r2SCAN predicts that Mg<sub>2</sub>InSn<sub>2</sub> [P4/mbm] has a hyperbolic bandwidth of 0.00 eV and an average interband ε₂ between 800 and 2500 nm of 35. r2SCAN gives CuGa2SeS3 [P1] a ratio of bulk modulus to shear modulus of 2.39, a longitudinal sound velocity v<sub>L</sub> of 3.82 km/s, a shear wave velocity of 1.98 km/s, an average sound speed v<sub>avg</sub> of 2.22 km/s, a Debye characteristic temperature of 238 K and a glass limit of κ<sub>lat</sub> of 0.57 W/mK. r2SCAN+U gives Co<sub>2</sub>(OH)<sub>3</sub>Cl [C2/m] a hole effective density of states (Nv) at 300 K of 4.4e+19 per cm³, a separation of the two highest valence bands in the VBM spin channel of 0.30 eV and a separation of the valence-band edges of the two spin channels of 0.40 eV. HSE06 predicts that CdZnSe2 [Pmn21] has a theoretical band gap E<sub>g</sub> of 1.85 eV. As measured, CdZnSe2 (alloy, F-43m) has a band gap of 2.1 eV (experimental value quoted from Adachi's 2009 compilation). r2SCAN predicts that Au5Zn5Ga2 [P-1] has a gold 5d occupation number per atom of 9.7, a mean energy of the filled gold 5d states measured from the Fermi level of -5.16 eV, a zinc 3d occupation number per atom of 10, a mean energy of the filled zinc 3d states measured from the Fermi level of -7.76 eV, a gallium 4s occupation number per atom of 1.5 and a mean energy of the filled gallium 4s states measured from the Fermi level of -6.66 eV. r2SCAN gives V<sub>2</sub>FePd [P4/mmm] an ε<sub>1</sub> at 633 nm of -4.9 and an imaginary part of the dielectric function at 633 nm of 29. r2SCAN gives YScAu2Si2 [P3m1] an absorption cross section per unit volume of a small sphere in water from 400 to 700 nm of 13 μm²/μm³ and an absorption cross section per unit volume of a small sphere in water from 700 to 1350 nm of 2.1 μm²/μm³. r2SCAN predicts that Zr<sub>4</sub>NiPt [I422] has an unscreened free-carrier plasma energy ħω_p of 2.74 eV, a minimum unscreened plasma energy over polarizations of 2.68 eV, a lowest plasmon energy of 16.25 eV, a −ε<sub>1</sub>/ε<sub>2</sub> at 633 nm of 0.32, an α<sub>s</sub> (opaque sample) of 35 % and a light transmittance τ<sub>v</sub> of a 10 nm layer of 22 %. r2SCAN predicts that SrCu<sub>2</sub> [P6/mmm] has an unscreened free-carrier plasma energy ħω_p of 5.25 eV, a minimum unscreened plasma energy over polarizations of 4.33 eV, a lowest plasmon energy of 6.97 eV, a −ε<sub>1</sub>/ε<sub>2</sub> at 633 nm of 0.48, an α<sub>s</sub> (opaque sample) of 39 % and a light transmittance τ<sub>v</sub> of a 10 nm layer of 37 %. r2SCAN+U predicts that CrTaO<sub>4</sub> [Pbcn] has a nearest-neighbour Ta–O distance of 1.90 angstrom and a nearest-neighbour Cr–O distance of 2.01 angstrom. r2SCAN predicts that Ca<sub>8</sub>Zn<sub>2</sub>Ga [C2/m] has a Ca 3d projected DOS at the Fermi level (states/eV per Ca atom) of 0.49, a Zn 3d projected DOS at the Fermi level (states/eV per Zn atom) of 0.003, a Ga 4s projected DOS at the Fermi level (states/eV per Ga atom) of 0.012 and a Ga 4p projected DOS at the Fermi level (states/eV per Ga atom) of 0.48. r2SCAN gives Sr<sub>2</sub>Pd<sub>6</sub>BiP [Pmmn] a density of electronic states at ε<sub>F</sub> of 0.27 per eV per atom. r2SCAN predicts that Nb<sub>5</sub>PdPt<sub>4</sub> [P4/mmm] has a Nb 4d projected DOS at the Fermi level (states/eV per Nb atom) of 0.77, a Pd 4d projected DOS at the Fermi level (states/eV per Pd atom) of 0.28 and a Pt 5d projected DOS at the Fermi level (states/eV per Pt atom) of 0.34. r2SCAN gives La<sub>5</sub>Ag<sub>2</sub> [C2/c] a bulk resistivity times mean free path along the axis where the product is largest of 37.4 ×10⁻¹⁶ Ω m². r2SCAN+rVV10 gives C24H20BNa [I-42m] a ratio of bulk modulus to shear modulus of 2.05, a longitudinal sound velocity v<sub>L</sub> of 3.90 km/s, a shear wave velocity of 2.12 km/s, an average sound speed v<sub>avg</sub> of 2.37 km/s, a Debye characteristic temperature of 328 K and a glass limit of κ<sub>lat</sub> of 0.98 W/mK. r2SCAN predicts that Li4RhGeO6 [C2] has an electron effective mass along the b axis of 12 m0 and an electron effective mass along a of 12 m0. r2SCAN+rVV10 gives Ca<sub>2</sub>MgZnBi<sub>4</sub> [I-4m2] an absorption cross section per unit volume of a small sphere in water from 400 to 700 nm of 8.7 μm²/μm³ and an absorption cross section per unit volume of a small sphere in water from 700 to 1350 nm of 9.6 μm²/μm³. r2SCAN+rVV10 predicts that Na<sub>2</sub>MnTi<sub>2</sub>Te<sub>6</sub> [C2/m] has a magnetization of 0.19 T and a P(E<sub>F</sub>) of 88 %. r2SCAN predicts that TiW<sub>3</sub>N<sub>4</sub> [Pm-3m] has an absorptive part of the interband relative permittivity at 0.5 eV of 217, an absorptive part of the interband relative permittivity at 0.75 eV of 67, an absorptive part of the interband relative permittivity at 1 eV of 35, an absorptive part of the interband relative permittivity at 1.25 eV of 22, an absorptive part of the interband relative permittivity at 1.5 eV of 16 and an absorptive part of the interband relative permittivity at 2 eV of 7.0. r2SCAN predicts that Sc<sub>4</sub>CoGe<sub>8</sub> [Pmm2] has an average interband ε₂ between 800 and 2500 nm of 41. r2SCAN predicts that Ag<sub>8</sub>Ga<sub>3</sub> [C2/m] has an unscreened free-carrier plasma energy ħω_p of 6.98 eV, a minimum unscreened plasma energy over polarizations of 6.51 eV, a −ε<sub>1</sub>/ε<sub>2</sub> at 633 nm of 1.2, an α<sub>s</sub> (opaque sample) of 21 %, a light transmittance τ<sub>v</sub> of a 10 nm layer of 28 % and a hyperbolic bandwidth of 0.00 eV. r2SCAN gives SrPd<sub>3</sub>Ge<sub>2</sub> [Imma] a bulk resistivity times mean free path along the axis where the product is largest of 25.5 ×10⁻¹⁶ Ω m². r2SCAN shifted to the HSE06 gap predicts that CsNa2Cl3·2H2O [C2/c] has a n(0) of 1.57, an electronic contribution to the dielectric constant of 2.47, a refractive index n (λ = 589 nm) of 1.59, a Δn (long-wavelength limit) of 0.030, a birefringence at 589 nm of 0.032 and an Abbe number of 52. r2SCAN gives the 119Sn Mössbauer spectrum of Y3Rh8Sn [R3m] a Sn Mössbauer isomer shift with respect to CaSnO<sub>3</sub> or SnO<sub>2</sub> of 2.07 mm/s, a ΔE<sub>Q</sub>(Sn) of 0.06 mm/s, a principal EFG component V<sub>zz</sub> at the Sn site of -0.70 ×10²¹ V/m² and a Sn-site field-gradient asymmetry parameter of 0.00. r2SCAN gives CuFeAlS<sub>4</sub> [P4<sub>1</sub>22] a modulus of rigidity of 47.5 GPa, a Young's modulus of elasticity of 122 GPa, a Poisson ratio (ν) of 0.29, a D<sub>calc</sub> of 3.93 g/cm³, a bulk modulus B of 95.9 GPa and a universal elastic anisotropy index of 0.18. r2SCAN gives MgCrIn<sub>5</sub> [P4/mmm] a principal EFG component V<sub>zz</sub> at the Mg site of -0.30 ×10²¹ V/m², a Mg-site field-gradient asymmetry parameter of 0.00, an abs(C<sub>Q</sub>) for Mg of 1.46 MHz, a highest-frequency Mg NQR line of 0.439 MHz, a principal EFG component V<sub>zz</sub> at the Cr site of -0.10 ×10²¹ V/m² and a Cr-site field-gradient asymmetry parameter of 0.00. r2SCAN gives Ba<sub>2</sub>Mg<sub>7</sub>H<sub>18</sub> [P-1] an atomic volume of 11.4 Å3/atom. r2SCAN gives Y<sub>3</sub>Hf<sub>3</sub>CoTe<sub>2</sub> [P-62m] an Y 4d projected DOS at the Fermi level (states/eV per Y atom) of 0.73, a Hf 5d projected DOS at the Fermi level (states/eV per Hf atom) of 1.02, a Co 3d projected DOS at the Fermi level (states/eV per Co atom) of 1.12, a Te 5s projected DOS at the Fermi level (states/eV per Te atom) of 0.001 and a Te 5p projected DOS at the Fermi level (states/eV per Te atom) of 0.033. r2SCAN predicts that V4MnSi3 [I4/mcm] has a 11 component of the elastic stiffness tensor in Voigt notation of 391 GPa, a 12 component of the elastic stiffness tensor in Voigt notation of 103 GPa, a 13 component of the elastic stiffness tensor in Voigt notation of 80.9 GPa, a 33 component of the elastic stiffness tensor in Voigt notation of 383 GPa, a 44 component of the elastic stiffness tensor in Voigt notation of 96.5 GPa and a 66 component of the elastic stiffness tensor in Voigt notation of 143 GPa. r2SCAN+rVV10 shifted to the HSE06 gap predicts that KHgSbS<sub>3</sub> [C2/c] has a photon energy at which the direct absorption coefficient reaches 1 μm⁻¹ of 2.82 eV, a theoretical E<sub>onset</sub> − E<sub>g</sub> of 0.26 eV, a photon energy at which the direct absorption coefficient reaches 10 μm⁻¹ of 3.15 eV, a direct-transition absorption coefficient α(589 nm) of 0.00 per μm and an ideal solar cell efficiency for a 0.5 μm thick absorber with direct absorption only of 6.1 %. r2SCAN gives Pt<sub>2</sub>Cu<sub>2</sub>Zn<sub>7</sub> [Imm2] an ε<sub>1</sub> at 633 nm of -10 and an imaginary part of the dielectric function at 633 nm of 14. r2SCAN gives SrGe2 [P-3m1] an abs(C<sub>Q</sub>) for Ge of 32.3 MHz and a highest-frequency Ge NQR line of 5.38 MHz.